With r²SCAN, we obtain for BN [F-43m] (-1% biaxial strain in the (111) plane) an electron effective mass of 0.37 m_e.
Calculations on zincblende GeSi (+1% biaxial strain in the (001) plane) with GGA-PBE yield an electron effective mass of 0.28 m_e.
Calculations on InN2Sc [#156] with GGA-PBEsol yield an electron effective mass of 0.20 m_e.
Calculations on Al2N3Sc [#156] (+3% uniaxial strain along [0001]) with GGA-PBE yield an electron effective mass of 1.39 m_e.
With DFT-LDA, we obtain for Al2AsGaP2 [#156] (+3% biaxial strain in the (0001) plane) an electron effective mass of 0.12 m_e.
Calculations on AlAs (+0.5% uniaxial strain along [001]) with DFT-LDA (remark: doubtful) yield an electron effective mass of 0.31 m_e. Experiment gives unstrained AlAs (F-43m) an electron mass of 0.71 m_e (density-of-states, X minimum).
With r2SCAN+D3(BJ), we obtain for NaCl-type SeSr (-0.8% uniaxial strain along [110]) (remark: doubtful) an electron effective mass of 0.39 m_e.
Calculations on K3LiI4 [Pm-3m] with GGA-PBEsol yield an electron effective mass of 0.37 m_e.
Calculations on AlBN2 [#156] with GGA-PBEsol yield an electron effective mass of 0.49 m_e.
Calculations on Cd2SSe [P-4m2] (-1% uniaxial strain along [001]) with AM05 yield an electron effective mass of 0.08 m_e.
Calculations on rock-salt CaS [Fm-3m] (+1.2% uniaxial strain along [001]) with GGA-PBEsol (remark: doubtful) yield an electron effective mass of 0.40 m_e.
Calculations on AlN2Sc [#156] with r²SCAN yield an electron effective mass of 1.12 m_e.
With GGA-PBE, we obtain for MgO2Zn [#123] (+1.5% shear strain between [001] and [100]) an electron effective mass of 0.24 m_e.
With GGA-PBEsol, we obtain for elpasolite AgCl6Cs2Sb (+1.2% biaxial strain in the (111) plane) an electron effective mass of 0.35 m_e.
With r²SCAN, we obtain for HfSiC2 [P3m1] an electron effective mass of 0.35 m_e.
With PBE+D3(BJ), we obtain for CuAu-ordered AlGaN2 (+0.8% biaxial strain in the (001) plane) an electron effective mass of 0.25 m_e.
Calculations on cristobalite-like BO4P with r²SCAN yield an electron effective mass of 0.55 m_e.
Calculations on BGaPSb [#156] with GGA-PBEsol yield an electron effective mass of 0.37 m_e.
With r²SCAN, we obtain for B2GaN2P [#156] an electron effective mass of 0.41 m_e.
Calculations on GaN2Sc [#156] with r²SCAN yield an electron effective mass of 0.22 m_e.
With GLLB-SC, we obtain for Al2As3Ga [#119] an electron effective mass of 0.14 m_e.
Calculations on AlGaO3 [#160] (+1% biaxial strain in the (0001) plane, other dimensions held) with r2SCAN+D3(BJ) yield an electron effective mass of 0.33 m_e.
Calculations on wurtzite MgO with GGA-PBEsol yield an electron effective mass of 0.34 m_e.
With DFT-LDA, we obtain for ZnTe [F-43m] an electron effective mass of 0.08 m_e. In experiments on ZnTe (F-43m), the electron mass is 0.13 m_e.